## Ba2CuRhN2 (space group C2/c)
r²SCAN results
density ρ: 5.76 g/cm³
cohesive energy per atom: 4.26 eV atom⁻¹
D(EF): 0.359 per eV per atom

## Ta2MoFe (space group Fm-3m)
r²SCAN results
highest magnetic moment on any atom: 1.32 μB
net magnetization: 0.00 T
absolute value of the spin polarization at EF: 0.0 %
FM stabilisation energy against the most favourable competing order: -41 meV per magnetic atom

## LiAsP2O7 (space group P1)
r²SCAN results
density ρ: 3.23 g/cm³
decomposition energy (negative if stable): 60 meV/atom
cohesive energy per atom: 4.91 eV atom⁻¹

## Li2CaTi2N4 (space group I41/acd)
r²SCAN results
computed Kane energy at the minimum direct band gap: 0.09 eV

## SiCl2 (space group Pnma)
the Bethe-Salpeter equation (on r2SCAN's bands) results
BSE binding energy of the lowest singlet exciton: 1.105 eV
energy separation from S1 to the first bright excitonic state: 1 meV
total oscillator strength of the lowest bright exciton: 1.61 per nm³
oscillator strength f of the lowest-energy bright exciton, maximized over light polarization: 4.8 per nm³
energy of the lowest singlet exciton relative to the lowest triplet: 230.0 meV

## Mg5Cu2Ge (space group I4/mcm)
r²SCAN results
density ρ: 3.63 g/cm³
decomposition energy (negative if stable): 99 meV/atom
cohesive energy per atom: 2.62 eV atom⁻¹
D(EF): 0.30 per eV per atom

## Mo2AsTeSe3 (space group P-3m1)
r2SCAN+D4, averaged at 300 K results
mean hole effective mass mh*: 0.70 m0

## Tl2TeCl6 (space group R-3)
G0W0@r2SCAN results
computed direct–fundamental quasiparticle gap difference (G₀W₀, electron–hole interaction neglected): 0.20 eV

## Rb2CuRhCl6 (space group P-3m1)
r2SCAN, of the electrons alone, at long wavelengths results
Δn: 0.528
real part of the refractive index: 2.084

## RhCuZn2 (space group I4/mmm)
isotropic Eliashberg theory in PBEsol results
superconducting transition temperature from isotropic Eliashberg theory: 0.0 K

## Ca2Pt (space group Fm-3m)
r2SCAN+rVV10 results
volume per atom: 27.4 A^3/atom

## Ni4PdInP (space group P4/mmm)
r²SCAN results
density ρ: 9.00 g/cm³
decomposition energy (negative if stable): 31 meV/atom
cohesive energy per atom: 4.46 eV atom⁻¹
D(EF): 0.20 per eV per atom

## NaPa3O8 (space group R-3m)
optB86b-vdW results
volume per atom: 13.8 A^3/atom

## Sn2(BO3)Cl (space group P321)
DD-RSH-CAM with spin-orbit coupling results
computed DD-RSH-CAM minimum direct gap minus fundamental gap: 0.18 eV

## YBr3 (space group P63/mmc)
r2SCAN+rVV10 results
volume per atom: 37.6 A^3/atom

## PtInTe (space group F-43m), wavelength: 633, thickness: 10
PBEsol, from the optical spectrum results
conduction-electron plasma energy: 4.80 eV

## NaMoO3F (space group P21/m)
r²SCAN results
formation enthalpy: -2.39 eV atom⁻¹

## SrCu (space group P63/mmc)
GGA-PBEsol results
net spin moment: 0.00 Bohr magnetons per atom

## PbSe (space group Cmcm)
r2SCAN+rVV10 results
formation enthalpy: -0.63 eV atom⁻¹
lab value: PbSe (Fm-3m): formation enthalpy -24.6 kcal/mol (298 K)

## CaCdGe2O6 (space group R3), carriers: electrons
PBEsol, with the gap widened to HSE06's results
ε∞ (scissor-corrected to the HSE06 gap): 3.8
total (electronic + ionic) dielectric constant with the gap shifted to that of HSE06: 13.0

## CaNi3Zn2 (space group P6/mmm)
r²SCAN results
r2SCAN square-wire resistivity ρ (w = 8 nm, T = 300 K): 9.5 uOhm cm

## BaRhSn2Sb (space group I4mm), wavelength: 633, thickness: 10
GGA-PBEsol results
chroma in the L*a*b* color space: 5
integrated solar absorptance A_sol of an optically flat surface: 44 %
light transmittance τv of a layer of thickness 10 nm under daylight illumination: 21 %
photon-energy span of the hyperbolic band: 0.00 eV
difference in reflectivity between polarization directions at a wavelength of 633 nm: 10 points
average 400–700 nm optical absorption per particle volume for a small spherical nanoparticle in water: 15.8 μm² per μm³

## KSrNbO4 (space group P4/nmm)
r2SCAN, of the electrons alone, at long wavelengths results
real part of the refractive index: 2.002
Δn: 0.122

## L12 LaPb3 (space group Pm-3m)
phonons alone in r2SCAN, at 300 K results
r2SCAN electron mean free path at 300 K: 4.9 nm

## PdBr4 (space group P2/c)
rev-vdW-DF2 results
density ρ: 5.30 g/cm³

## Th2Zn (space group I4/mcm)
r²SCAN results
volume per atom: 26.9 A^3/atom
lab value: volume 27.33 Å³/atom (diffraction)

## YSnF (space group P4/nmm)
GGA-PBEsol results
density ρ: 5.87 g/cm³
D(EF): 0.70 per eV per atom

## Ti2W3Ni (space group P4/mmm)
GGA-PBEsol results
line resistivity at 8 nm linewidth and 300 K (square cross-section): 29.3 uOhm cm

## Th2N2Te (space group I4/mmm)
r²SCAN results
volume per atom: 22.2 A^3/atom
lab value: volume 21.81 Å³/atom (diffraction)

## FrB3O5 (space group P212121)
r²SCAN results
formation enthalpy: -2.58 eV atom⁻¹

## ScTiNi2Si2 (space group P21/m)
r²SCAN results
formation enthalpy: -0.85 eV atom⁻¹

## Na2(ClO4)Cl (space group P4/nmm)
r²SCAN results
net spin moment: 0.00 Bohr magnetons per atom